When a (101)-oriented surface of Rb2Li2SiO4 (P-1, #2) is calculated with r2SCAN meta-GGA, the γ_surf is 0.4 J/m2.

When Sr2Co4GaSi3 (P4mm) is calculated with r2SCAN meta-GGA, the volume increase of the H-filled structure relative to the unfilled host is 2.0 %, the mean hydrogen binding energy at interstitial sites is 0.07 eV, the number of H atoms inserted per formula unit is 2, the energy above competing phases after full H insertion is 166 meV per atom and the ΔV per inserted H atom is 1.7 Å3.

When AlSiCN (P3m1, #156) is calculated with AFQMC on cohesion (with the RPA's size correction), the AFQMC cohesive energy is 6.13 eV atom⁻¹ and the relative correlation contribution to the cohesive energy is 32 %.

When CaMg2P2 (P-3m1, #164) is calculated with r2SCAN meta-GGA, the E_f is -1.1 eV atom⁻¹.

We ran DFT (PBEsol) on KMgBi (P4/nmm, #129) (compare: elements) and found that its V_PBEsol is 33.01 A^3/atom and its E_form at the PBEsol level is -0.504 eV atom⁻¹.

We ran a constant relaxation time in r2SCAN with spin-orbit coupling on sulvanite Cu3NbS4 (P-43m) (temperature: 300, doping: 20) and found that its Seebeck coefficient at 300 K and an electron concentration of 10²⁰ cm⁻³ in the constant relaxation time approximation is -230 μV K⁻¹ and its Seebeck coefficient at 300 K and a hole concentration of 10²⁰ cm⁻³ in the constant relaxation time approximation is 202 μV K⁻¹.

When Li4Ni3Ti3Nb2O16 (Cm, #8) is calculated with r2SCAN+U, the average volume per atom is 11 A^3/atom.

When LiSrPO4 (P6_1, #169) is calculated with SCAN, the magnetic moment per atom is 0.0 μB per atom.

We ran r2SCAN+rVV10 on rock-salt MgSe (Fm-3m) and found that its average volume per atom is 20 A^3/atom.

When RuNbO4 (C2/m, #12) is calculated with r2SCAN meta-GGA, the bulk modulus B is 222 GPa.

We ran r2SCAN+U on MgFeTi4O10 (Amm2, #38) and found that its bulk modulus B is 181 GPa.

When a (11-1)-oriented surface of Na4MgSi2Se6 (C2, #5) is calculated with r2SCAN meta-GGA, the γ_surf is 0.3 J/m2.

We ran spin-polarised G0W0 from HSE06 (with r2SCAN+U's spin-orbit coupling added) on MnSnF6 (R-3, #148) (start: HSE06) and found that its Eg (HSE06+G0W0+SOC) is 6.80 eV, its exchange splitting of the conduction band minimum from G0W0 on top of HSE06 including spin-orbit coupling is 0.00 eV and its offset of the lowest unoccupied d level above the conduction band edge from HSE06-based G₀W₀ including spin-orbit coupling is 4.18 eV.

When a (103)-oriented surface of anti-Ruddlesden-Popper Ba4Sb2O (I4/mmm, #139) is calculated with r2SCAN+rVV10, the γ_surf is 0.7 J/m2.

When Fe7Ti5O18 (P1, #1) (element: Fe) is calculated with PBEsol+U+V, the mean linear-response U is 6.99 eV, the average intersite interaction V with the ligands from linear-response theory is 0.95 eV and the d-projected weight at the valence-band maximum (VBM) within PBEsol+U+V is 26 %.

When Fe5Co4Ge (C2/m, #12) is calculated with r2SCAN+DMFT at 600 K with a fixed double counting, the magnetic-ion contribution to the states at the poorer edge of the DMFT gap (0 if there is no gap or a wide band sets it) is 0.00 %.

We ran r2SCAN meta-GGA on alpha-Al2O3 and found that its E_f is -3.3 eV atom⁻¹. Measurements on it find a formation enthalpy of -1675.7 kJ/mol (corundum, single crystal, 298.15 K, combustion calorimetry).

When BaSF (Cmce, #64) is calculated with HSE06 hybrid DFT, the calculated direct gap Eg^dir is 3.37 eV. As measured, BaSF (C2/m) has a band gap of 2.7 eV (optical reflectance).

When Ta3WMo (C2/m, #12) is calculated with r2SCAN meta-GGA, the E_f is -0.1 eV atom⁻¹.

We ran r2SCAN meta-GGA on a (211)-oriented surface of Mg4Rh7P6 (Im-3m, #229) and found that its WF is 4.2 eV.

When a (130)-oriented surface of Zr3AlO (Cmcm, #63) is calculated with r2SCAN meta-GGA, the WF is 3.8 eV.

When Bi3Se4 (R-3m, #166) is calculated with rev-vdW-DF2, the calculated density is 7.68 g/cc, the decomposition energy ΔEd (compound minus competing phases) is 52 meV per atom and the DOS(EF) is 0.37 per eV per atom.

When double perovskite Ba2CoReO6 is calculated with r2SCAN+U, the magnetic moment per atom is 0.2 μB per atom.

We ran r2SCAN+rVV10 on a (130)-oriented surface of Sm4InS2 (Cmcm, #63) and found that its γ_surf is 1.0 J/m2.

When HgCr2O4 (Fd-3m, #227) is calculated with r2SCAN+U, the calculated energy gap is 1.1 eV.

We ran HSE06 hybrid DFT on Li2Mg3Cl8 (R-3m, #166) and found that its calculated energy gap is 6.5 eV.

We ran r2SCAN meta-GGA on Cs3IrO4 (I4/mmm, #139) and found that its maximum local moment m_max is 0.67 Bohr magnetons, its magnetisation μ0M is 0.00 T and its energy by which FM order is favored over the best competing order is -1 meV per magnetic atom.

We ran r2SCAN+U on Mn4O(PO4)2 (P2_1/c, #14) and found that its calculated density is 3.97 g/cc and its decomposition energy ΔEd (compound minus competing phases) is -1 meV per atom.

When TaAu4 (I4/mmm) is calculated with r2SCAN meta-GGA, the calculated density is 18.42 g/cc, the decomposition energy ΔEd (compound minus competing phases) is -4 meV per atom, the cohesive energy is 4.39 eV atom⁻¹ and the DOS(EF) is 0.40 per eV per atom.

We ran r2SCAN meta-GGA on a (10-10)-oriented surface of Sr3ZnNb2O9 (P-3m1, #164) (remark: may be polar) and found that its γ_surf is 1.7 J/m2.

When Y15C19 (P4/mnc, #128) is calculated with r2SCAN meta-GGA, the average volume per atom is 15 A^3/atom.

When Mg2Co5B4 (Fmmm, #69) is calculated with r2SCAN meta-GGA, the E_f is -0.2 eV atom⁻¹.